KBiF6 (Ia-3): calculated and measured properties

### Volume
| source | value | notes |
|---|---|---|
| DFT-r2SCAN | 17.17 Å³/atom | calculated |
| r2SCAN+rVV10 | 16.43 Å³/atom | calculated |
| experiment | 17.27 Å³/atom | diffraction |

### Lattice constant a
| source | value | notes |
|---|---|---|
| DFT-PBE | 10.64 Å | calculated |
| experiment | 10.34 Å | diffraction |